Simulation summary

## LaPd2As2 [I4/mmm, #139]
DFT (r2SCAN) results
volume: 19.6 Å3/atom

## Na2SnGeCl6 [R3, #146], uniaxially strained by -1% along [1-100]
DFT (r2SCAN) results
volume: 30.2 Å3/atom

## NiAuAl2 [R3m, #160]
DFT (PBEsol) results
volume: 14.7 Å3/atom

## K2CaMgAs2 [P-4m2, #115]
LAK results
volume: 30.0 Å3/atom

## zinc-blende CdTe [F-43m]
vdW-DF2 results
volume: 39.4 Å3/atom
observed: volume 34.01 Å³/atom (diffraction)

## ordered AlP0.6Sb0.4 [R3m, #160]
optB88-vdW results
volume: 24.4 Å3/atom

## Pb5Se4Te [R-3m], -2% biaxial strain in the (0001) plane
GFN1-xTB (tight binding) results
volume: 26.4 Å3/atom

## Sr2ZrSnO6 [Pm, #6]
DFT (PBEsol) results
volume: 18.2 Å3/atom

## Li2BF5 [I41/amd, #141]
DFT (PBEsol) results
volume: 10.1 Å3/atom

## TiIr2Sn [I4/mmm]
DFT (PBEsol) results
volume: 15.5 Å3/atom

## Ir2ZnAl [I4/mmm, #139]
DFT (PBEsol) results
volume: 13.3 Å3/atom

## Ag5Sn [P-62m, #189]
PET-OMAD-S (machine-learned potential) results
volume: 17.5 Å3/atom

## Cu4TeSe5 [I4/m]
hybrid DFT (HSE06) results
volume: 18.6 Å3/atom

## vanadium(II) oxide [P4/nmm, #129]
DFT (r2SCAN) results
volume: 8.8 Å3/atom
observed: VO (Fm-3m): volume 8.74 Å³/atom (diffraction)

## TiSiC2 [R3m, #160], biaxial ε∥ = +1%, (0001) plane
DFT (PBEsol) results
volume: 11.7 Å3/atom

## lanthanum trialuminide [Pm-3m, #221]
PET-OMat-S (machine-learned potential) results
volume: 22.0 Å3/atom